According to DFT-PBEsol, MgSnZn (space group #194) (remark: without LO-TO splitting) has a highest zone-center phonon frequency of 280 cm⁻¹. According to r2SCAN+D3(BJ), ordered Mg0.25Zn0.75Se0.5Te0.5 (space group #156) has a mean electron effective mass of 0.15 electron masses. At the PET-OMat-S (machine-learned potential) level, Mg4PdSn (space group I422) shows a shear modulus (Hill average) of 15.54 GPa, a Young's modulus (Hill average) of 42.67 GPa, an elastic constant C11 of 69.51 GPa, an elastic constant C12 of 55.58 GPa, an elastic constant C13 of 37.26 GPa and an elastic constant C33 of 107.3 GPa. According to HSEsol, ordered Mg0.25Zn0.75Se0.25S0.25Te0.5 (space group #6) has a theoretical band gap of 1.8 eV. According to SevenNet-l3i5 (machine-learned potential), BCTa2 (space group #164) (remark: without LO-TO splitting) has a highest zone-center phonon frequency of 646 cm⁻¹. According to rVV10, L12 Pd3Ti (+2% biaxial strain in the (001) plane) has a volume of 16 Å³ per atom. When unstrained Pd3Ti (Pm-3m) is measured, the volume is 13.94 Å³/atom (diffraction). At the DFT-r2SCAN level, Mn2O6Zr (space group #162) (on the lattice of TiMn2O6) shows a largest spin moment on one atom of 2.539 μB. At the WC level, NbSb (space group P213) shows a density of states within about 0.2 eV of the Fermi level of 0.802 states/eV per atom. According to GFN1-xTB (tight binding), β-W (+2.4% biaxial strain in the (110) plane) has an energy relative to the unstrained cell of 21.90 meV/atom and a mean in-plane stress, positive in tension of 7.336 GPa. According to DFT-HSE06, Ge2Pt (space group #58) (+2% biaxial strain in the (001) plane) has a density of states within about 0.2 eV of the Fermi level of 0.292 states/eV per atom and a mean in-plane stress, positive in tension of 5.890 GPa. At the MACE-MPA-0 (machine-learned potential) level, CdMg2Nd (space group #225) shows a volume of 24 Å³ per atom. According to DFT-PBEsol, Cr2Pt3 (space group #139) has an elastic constant C13 of 194.1 GPa, an elastic constant C33 of 438.2 GPa, an elastic constant C44 of 133.2 GPa, a largest spin moment on one atom of 0.318 μB, a Poisson's ratio (Hill average) of 0.282 and a longitudinal speed of sound in a polycrystal of 5.279 km/s. According to PET-OMat-S+D3(BJ) (machine-learned potential), ordered Sr0.5Ca0.5I0.25Br1.75 (space group #8) has a lowest optical phonon at the zone centre (negative if imaginary) of 25.69 cm⁻¹. At the LAK level, Al4NbSc (space group #216) shows a formation energy of -0.5 eV per atom. According to DFT-PBEsol, B2NP (space group #156) has a volume of 9 Å³ per atom. According to optPBE-vdW, Mo2TaTi (space group #65) has a formation energy of -0.1 eV per atom. At the HSEsol level, LiMoTa2 (space group #123) (on the lattice of Ta2MoZn) shows a density of states within about 0.2 eV of the Fermi level of 0.625 states/eV per atom and a mean Fermi velocity of 4.787 10⁵ m/s. At the PET-OMat-S (machine-learned potential) level, CsKNa2Te2 (space group P4mm) shows a shear modulus (Hill average) of 7.27 GPa, a Young's modulus (Hill average) of 18.80 GPa, an elastic constant C11 of 28.13 GPa, an elastic constant C12 of 6.10 GPa, an elastic constant C13 of 11.61 GPa and an elastic constant C33 of 21.09 GPa. According to DFT-PBEsol, CrCo3Ni (space group Cm) (remark: doubtful) has an energy of mixing from CrCo4 and CrNi4 in the I4/m structure of 3.223 meV/atom, a Poisson's ratio (Hill average) of 0.261, a longitudinal speed of sound in a polycrystal of 6.688 km/s, a transverse speed of sound in a polycrystal of 3.802 km/s and an elastic Debye temperature of 577.1 K. According to DFT-PBEsol, PtCo3 (space group Pm-3m) has a net magnetic moment of 1.4 μB per atom. At the GW (G₀W₀@HSE06) level, B3N2P (space group #44) (+3.6% biaxial strain in the (100) plane) shows a theoretical smallest direct gap of 1.568 eV. At the DFT-PBEsol level, AsCaNaO4 (space group #82) shows a shear modulus (Hill average) of 14.04 GPa, a Young's modulus (Hill average) of 37.19 GPa, an elastic constant C11 of 44.25 GPa, an elastic constant C12 of 27.89 GPa and an elastic constant C13 of 27.47 GPa. At the DFT-PBEsol level, K3LaS6Tb2 (space group #12) shows a density of 4.043 g/cm³, a mean distance to the nearest neighbour of 2.857 Å, a lattice constant a of 7.087 Å, a lattice constant b of 12.28 Å, a lattice constant c of 7.614 Å and a β of the conventional cell of 108.1 °. According to DFT-PBEsol, HfNi2Si2 (space group I4/mmm) (at 10 GPa) has a volume of 13 Å³ per atom. At the DFT-r2SCAN level, In4AsPBi2 (space group I-4) (+1.5% biaxial strain in the (001) plane) shows a strain normal to the (001) plane of -1.709 %. According to rev-vdW-DF2+SOC, C3Si2Ti (space group #156) (on the lattice of TaSi2C3) has a theoretical band gap of 1.1 eV. At the DFT-HSE06 level, IrAuCu2 (space group R3m) (on the lattice of NiAuCu2) shows a density of states within about 0.2 eV of the Fermi level of 0.460 states/eV per atom and a mean Fermi velocity of 5.926 10⁵ m/s. According to RS-DDH, Cl6HgPt (space group #12) (-1.5% uniaxial strain along [001]) has a theoretical band gap of 3.1 eV. According to N12, ordered Mg0.2Hg0.8S0.2Te0.8 (space group #44) (-1% uniaxial strain along [001]) has an energy relative to the unstrained cell of 0.243 meV/atom and a uniaxial stress, positive in tension of -0.211 GPa. According to DFT-r2SCAN, CaCu4In (space group #216) has an electron-phonon coupling constant λ of 0.345 and an electrons' mean free path at 300 K of 9.146 nm. At the DFT-PBEsol level, InTaV (space group #74) shows a theoretical band gap of 0.0 eV. At the r2SCAN+D4 level, CaCdS4Zn2 (space group #38) (+0.75% uniaxial strain along [100]) shows a mean electronic relative permittivity of 5.012 and a long-wavelength refractive index (mean over directions) of 2.239.